Calculated properties

[DFT-r2SCAN] InScO3 (C2/m): volumetric mass density = 5.425 g cm⁻³, average nearest-neighbor distance = 2.057 angstrom, cell parameter a = 12.00 angstrom, cell length b = 3.226 angstrom, unit-cell parameter c = 6.844 angstrom, interaxial angle β in the conventional cell = 106.2 deg
[DFT-r2SCAN] Cu4AlGa3O8 (P-3m1, No. 164): calculated electronic band gap = 1.23 eV
[PBE+D3(BJ)] AlB5N5P (Cm, No. 8): maximum first-shell bond length around nitrogen = 1.475 angstrom
[rVV10] AlBAs2 (P-3m1): ΔHf = 0.18 eV per atom
[DFT-PBE] AgReS4 (Fd-3m): ΔHf = -0.02 eV per atom
[DFT-PBE] Li2NiW2O8 (P-1), -1.5% biaxial strain in the (010) plane: maximum spin magnetic moment on a single atom = 1.627 Bohr magnetons [experiment: unstrained Li2NiW2O8 (triclinic, P-1): ordered moment = 1.8 μB (for Ni, 1.5 K, neutron powder diffraction)]
[LAK] YMo4N5 (P4/mmm, No. 123), +3% axial strain in the [001] direction: near-Fermi-level density of states (DOS, window half-width ≈ 0.2 eV) = 0.740 states/eV per atom
[PET-OMat-S (machine-learned potential)] VN (P6_3/mmc, No. 194), biaxially strained by -3% in the (0001) plane: strain energy per atom = 32.38 meV/atom, mean in-plane stress (negative in compression) = -21.29 GPa